Simulation summary

cubic perovskite CaTiO3 was studied in DFT (r2SCAN), where its computed energy band gap equals 2.42 eV. Measurements on CaTiO3 (Pnma) find a band gap of 3.5 eV (approximate value).

MgMn6Sn6 (No. 191) (without spin polarization) was studied in DFT (LDA), where its computed energy band gap equals 0.00 eV.

MgZn3O4 (No. 6) (+1.5% shear deformation between [001] and [100]) was studied in LDA+U, where its computed energy band gap equals 1.80 eV. In the lab, MgZn3O4 (alloy, P63mc) shows a band gap of 3.83 eV (film, optical absorption).

Within HSE06@PBE, KNbO2S (No. 99) (ε_biax = +3% in the (001) plane) is found to have a computed energy band gap of 3.34 eV.

Within DFT-PBEsol, HgZnAl6 (No. 123) (ε_biax = -2.4% in the (110) plane) is found to have a computed energy band gap of 0.00 eV.

A sheet of WMo2S6 was studied in HSE06@PBE, where its computed energy band gap equals 2.26 eV.

HfZr3O8 (No. 25) (ε_biax = +1% in the (010) plane) was studied in GLLB-SC, where its computed energy band gap equals 7.27 eV.

Within revPBE, Nb4MoN5 (No. 166) (external pressure of 20 GPa) is found to have a computed energy band gap of 0.00 eV.

Within DFT-PBE, Hf3ZrTiN5 (No. 44) is found to have a computed energy band gap of 0.00 eV.

Within HSEsol, Rb2SrGeI6 (No. 123) (external pressure of 1.5 GPa) is found to have a computed energy band gap of 1.72 eV.

CsCl-type LaHg (No. 221) was studied in rSCAN, where its computed energy band gap equals 0.00 eV.

InGa2ScN4 (No. 156) ([0001] axis strained uniaxially by +0.5%) was studied in DFT-PBE, where its computed energy band gap equals 1.16 eV.

Within PBEsol+SOC, Pb2SSe (No. 156) (in the unit cell of Hg2SSe) is found to have a computed energy band gap of 0.53 eV. In experiments on unstrained PbS0.5Se0.5 (alloy, Fm-3m), the band gap is 0.33 eV (300 K).

BaCd (No. 221) was studied in DFT-PBE, where its computed energy band gap equals 0.00 eV.

C (No. 227) (ε_biax = +1% in the (110) plane) was studied in DFT-PBE, where its computed energy band gap equals 4.02 eV. When unstrained C (diamond, Fd-3m) is measured, the band gap is 5.5 eV (298 K).

C54 TiGe2 (Fddd) (-1.5% biaxial strain in the (001) plane) was studied in DFT (LDA), where its computed energy band gap equals 0.00 eV. Experiment gives unstrained TiGe2 (Fddd) a band gap of 0 eV (metallic, no gap).

Within PBEsol+SOC, a 2D form of WReS4 is found to have a computed energy band gap of 0.00 eV.

Mn2SSe (R-3m) (+3.6% biaxial strain in the (11-20) plane) was studied in DFT-PBEsol (remark: not the ground state), where its computed energy band gap equals 0.00 eV.

Mg3ZnO4 (No. 65) was studied in DFT (r2SCAN), where its computed energy band gap equals 4.16 eV.

Rb2Zn3N2Te (No. 191) was studied in HSE06@PBE, where its computed energy band gap equals 1.46 eV.

Within GFN1-xTB (tight binding), AlB3N4 (Imm2) (at 0.5 GPa) is found to have a computed energy band gap of 0.61 eV.

A 2D form of NbReS4 (both in-plane lattice constants changed by +2.4%) was studied in DFT-PBEsol, where its computed energy band gap equals 0.72 eV.

NbMoCSi (No. 156) (P3m1 ordering, 14% unlike pairs) was studied in DFT (LDA), where its computed energy band gap equals 0.00 eV.

A sheet of CdPb5O6 (+1% uniaxial strain in its plane, at right angles to a shortest lattice vector) was studied in HSE06@PBE, where its computed energy band gap equals 3.25 eV.